Computed values

Compound & Space group & System & expt. & Theory & Remark & Result \\
\hline
platinum disulphide & P3̄m1 & -1% biaxial strain in the (0001) plane & - & r2SCAN & - & calculated smallest direct gap 0.861 eV \\
FeNiB₂ & P2₁/m & -0.8% uniaxial strain along [001] & - & PBEsol & - & lattice constant a 3.933 Å; lattice constant b 3.028 Å; lattice constant c 5.158 Å; density 7.365 g/cm³; mean distance to the nearest neighbour 1.944 Å; shortest distance from Fe to its first shell of neighbours 2.066 Å \\
InGaO₃ & R3̄ & at 4 GPa & InGaO3 (P63/mmc) at ambient pressure: volume = 11.42 Å³/atom (diffraction) & PET-OMAD-S (machine-learned potential) & - & volume 11.0 Å³/atom \\
LaAlO3 & Imma & +1.12% shear strain between [100] and [010] & - & PBEsol & without LO-TO splitting & highest zone-center phonon 754 cm-1 \\
dilithium oxide & Pn3̄m & - & Li2O (Fm-3m): optical gap = 6.6 eV (optical absorption) & WC & - & calculated band gap 2.63 eV \\
Rb₂LaV₂O₇ & P1̄ & - & - & PBE+U & - & largest spin moment on one atom 1.000 μB \\
Au₂In₃Ag & R3m & - & - & PBEsol & - & density of states within about 0.2 eV of the Fermi level 0.331 states/eV per atom \\
ordered In₀.₅Al₀.₅As₀.₅Sb₀.₂₅P₀.₂₅ & Pm & -1% biaxial strain in the (100) plane & - & PBE & - & volume 26.9 Å³/atom \\
rutile germanium(IV) oxide & - & +1% uniaxial strain along [100] & - & PBEsol & - & energy relative to the unstrained cell 0.452 meV/atom; uniaxial stress, positive in tension 1.805 GPa \\
rock-salt silver monochloride & - & started as P21/m & volume = 21.33 Å³/atom (diffraction) & MACE-MPA-0+D3(BJ) (machine-learned potential) & - & volume 21.1 Å³/atom \\
ZrSnGeSi₃N₈ & R3m & +2.4% uniaxial strain along [0001] & - & r2SCAN & - & mean transverse strain -0.430 % \\
palladium disulfide & Pbca & -1% uniaxial strain along [001] & unstrained PdS2 (Pbca): band gap = 0.7 eV & LDA & - & calculated band gap 0.00 eV \\